r2SCAN+D3 run on wittichenite BiCu₃S₃ (remark: without LO-TO splitting) finished: highest optical phonon frequency at Γ = 361 1/cm; vs measured: BiCu3S3 (P212121): highest zone-centre phonon 331 cm⁻¹ (film, Raman)
PET-MAD, harmonic, on a structure that the potential relaxed and DFT didn't run on AlN in F-43m (remark: without LO-TO splitting) finished: highest optical phonon frequency at Γ = 661 1/cm; vs measured: AlN (F-43m): highest zone-centre phonon 646 cm⁻¹ (film, infrared spectroscopic ellipsometry)
r2SCAN+D3 run on Li₂GeO₃ in Cmc2₁ (remark: without LO-TO splitting) finished: highest optical phonon frequency at Γ = 817 1/cm
PET-OMAD, harmonic, on a structure that the potential relaxed and DFT didn't run on wurtzite CdSe in P6₃mc (remark: without LO-TO splitting) finished: highest optical phonon frequency at Γ = 184 1/cm
vdW-DF3-opt2 run on ZnCr2O4 in Fd-3m (remark: without LO-TO splitting) finished: highest optical phonon frequency at Γ = 664 1/cm; vs measured: highest zone-centre phonon 688 cm⁻¹ (cubic spinel, single crystal, 300 K, Raman scattering)
PBE0 run on wulfenite (PbMoO4) in I41/a (remark: without LO-TO splitting) finished: highest optical phonon frequency at Γ = 921 1/cm; vs measured: highest zone-centre phonon 866 cm⁻¹ (powder, Raman)
HSEsol run on tetragonal Na₃PS₄ (remark: without LO-TO splitting) finished: highest optical phonon frequency at Γ = 583 1/cm; vs measured: highest zone-centre phonon 570 cm⁻¹ (powder, 100 K, Raman)
BEEF-vdW run on Ta4AlC3 in P63/mmc (remark: without LO-TO splitting) finished: highest optical phonon frequency at Γ = 668 1/cm; vs measured: highest zone-centre phonon 685 cm⁻¹ (α, highest Raman-active mode, E1g, Raman spectroscopy)
BLYP run on rubidium zirconium fluoride Rb₂ZrF₆ in P3̄m1 (remark: without LO-TO splitting) finished: highest optical phonon frequency at Γ = 544 1/cm
revPBE+D3 run on cubic TlI (remark: D3 may have made this false; too near zero to be told from an imaginary frequency; without LO-TO splitting) finished: highest optical phonon frequency at Γ = 4 1/cm; vs measured: zone-centre TO phonon 52 cm⁻¹ (CsCl type)
PET-OMat, harmonic, on a structure that the potential relaxed and DFT didn't run on chalcopyrite AgGaTe₂ (remark: without LO-TO splitting) finished: highest optical phonon frequency at Γ = 190 1/cm
PBE0 run on tausonite (SrTiO₃) (remark: without LO-TO splitting) finished: highest optical phonon frequency at Γ = 537 1/cm; vs measured: highest zone-centre phonon 546 cm⁻¹ (cubic perovskite, earlier experimental reports)
MS2 run on NaCl-type SrS (remark: without LO-TO splitting) finished: highest optical phonon frequency at Γ = 190 1/cm; vs measured: zone-centre TO phonon 194 cm⁻¹ (NaCl type)
HSE06+D3 run on indium arsenide InAs (remark: without LO-TO splitting) finished: highest optical phonon frequency at Γ = 225 1/cm; vs measured: highest zone-centre phonon 215 cm⁻¹ (polycrystal, far-infrared reflectivity)
SCAN run on cadmium chloride CdCl₂ in R3̄m (remark: without LO-TO splitting) finished: highest optical phonon frequency at Γ = 226 1/cm
HSE06+D3 run on perovskite KCoF₃ in Pm3̄m (remark: without LO-TO splitting) finished: highest optical phonon frequency at Γ = 441 1/cm; vs measured: highest zone-centre phonon 423 cm⁻¹ (at room temperature, by infrared reflectivity, on a single crystal)